Computed values

We ran GGA-PBEsol on rhombohedral Al4C5HfZr [R3m, rhombohedral] (-2.4% biaxial strain in the (0001) plane) and found that its calculated bandgap is 0.0 eV. When monoclinic GeO7Sc2Si [Cm, monoclinic] is calculated with WC, the CBM effective mass is 2.25 m_0. We ran rSCAN on La2MnFeO6 [R-3] (+2% uniaxial strain along [0001]) (remark: not the ground state) and found that its mean density of states in a window of roughly ±0.2 eV centred on EF is 0.211 states/eV per atom, its spin polarization near the Fermi level is -100 % and its largest local magnetic moment (spin contribution) is 3.798 μB. When trigonal AuFe3Zn2 [P-3m1, trigonal] is calculated with SevenNet-l3i5 (machine-learned potential), the heat of formation is 0.0 eV/atom. When rhombohedral HfO4Sn [R-3m, rhombohedral] (at 7.5 GPa) is calculated with HSE06@PBE, the calculated Eg^dir is 4.641 eV. When AuSn (P63/mmc) is measured, the volume is 22.35 Å³/atom (diffraction). When delta-AuSn [P63/mmc, hexagonal] is calculated with DFT-LDA, the V/N is 22 Å3/atom. When MoNb2N3 [P-3m1] is calculated with GGA-PBEsol, the V/N is 10 Å3/atom. We ran DFT-LDA on Co4Ni3Cu [Pmmm] (-1.5% uniaxial strain along [010]) and found that its magnetic moment per atom is 1.0 μB/atom. We ran SevenNet-l3i5 (machine-learned potential) on tetragonal ordered InSb0.5P0.5 [P-4m2, tetragonal] and found that its V/N is 31 Å3/atom. We ran HSE06@PBE on trigonal Ga2In2SSe3 [P3m1, trigonal] (+1% biaxial strain in the (0001) plane) and found that its calculated Eg^dir is 1.097 eV. We ran BKS (force field) on stishovite (SiO2) [P42/mnm] (+4.5% uniaxial strain along [110], other dimensions held) and found that its energy difference ΔE with respect to the unstrained lattice is 29.66 meV/atom and its uniaxial stress σ (positive in tension) is 25.33 GPa. When orthorhombic ordered PbS0.25Se0.75 [Pmm2, orthorhombic] is calculated with r²SCAN+rVV10, the heat of formation is -0.7 eV/atom.